First-principles data

| Compound | Symmetry | Method | Result | observed |
|---|---|---|---|---|
| L12 HfPt$_3$ | Pm$\bar{3}$m | DFT-HSE06 | volume per atom 16 Å³ per atom | HfPt3 (P63/mmc): volume = 15.83 Å³/atom (diffraction) |
| Cd2Sn2AsSb3 | C2 | GAM | bulk elastic modulus 32 GPa | - |
| monoclinic LuScSi$_2$O$_7$ | C2 | DFT-PBEsol | electron effective mass 2.08 m₀ | - |
| orthorhombic Ti$_3$Nb | Amm2 | WC | near-Fermi-level density of states (DOS, window half-width ≈ 0.2 eV) 1.712 states/eV per atom; Fermi-surface average of v$_F$ 2.485 10⁵ m/s | - |